Computed values

Compound, Space group, Functional, Cell volume per atom [Å3/atom], measured
La2Pd2Sn, P4/mbm, r²SCAN, 24.8, -
Na6(C2)(CN2)2, C2/m, r²SCAN, 13.4, -
Ba3MnSbF5, P4/nmm, GGA-PBEsol, 20.8, -
ScHS, P-6m2, r²SCAN, 12.5, -
MnNiAs, P4/nmm, GGA-PBE, 13.6, -
CrFeCoSi, F-43m, r²SCAN, 10.8, -
BaCu4Sn2, R-3m, r²SCAN, 20.7, -
NbVCl6, P-31m, r2SCAN+rVV10, 24.2, -
Y2Ac3Te3, P6_3/mcm, r2SCAN+rVV10, 32.4, -
ZnNiTe, F-43m, r2SCAN+rVV10, 17.4, -
beryllium difluoride, I-4, r²SCAN, 18.5, BeF2 (P6222): volume = 12.43 Å³/atom (diffraction)
BeB2O4, P21, GGA-PBE, 7.3, -
CsCaYCl6, P312, GGA-PBE, 37.6, -
cubic perovskite thallium manganese trichloride, Pm-3m, GGA-PBE, 25.6, -
NH2Cl3, P2_1/m, r2SCAN+D4, 15.9, -
HoAu, Cmcm, r²SCAN, 23.1, HoAu (Pm-3m): volume = 22.20 Å³/atom (diffraction)
cubic dilithium sulfide, -, r²SCAN, 15.4, volume = 15.62 Å³/atom (diffraction)
Li12BaSr4, P-6m2, r²SCAN, 32.9, -
BiBeCl5, P2_1/c, r2SCAN+rVV10, 25.2, -
Fe2Ir2H, I4/mmm, r²SCAN, 11.2, -
MgAl2Te4, I-42m, HSEsol, 31.4, -
Li4SnS4, I-42m, r²SCAN, 21.5, -
V3Al, P4/mmm, r²SCAN, 14.2, -
Na2LiSb, P4/nmm, r2SCAN+rVV10, 22.6, -
NdThRu3Si3, P4/nmm, r²SCAN, 18.4, -
GdBrF2, R-3m, r2SCAN+rVV10, 18.0, -
CaRhTeO6, P312, r²SCAN, 13.0, -
rhombohedral Gd2Fe17, -, GGA-PBE, 13.5, volume = 13.77 Å³/atom (diffraction)
Li2EuCd, Fm-3m, r²SCAN, 23.6, -
CeMgF6, Fm-3m, GGA-PBE, 18.4, -
Cs3AuSn4, Pmmn, r²SCAN, 43.9, -
Ca3MnN3, Cmcm, r²SCAN, 15.2, -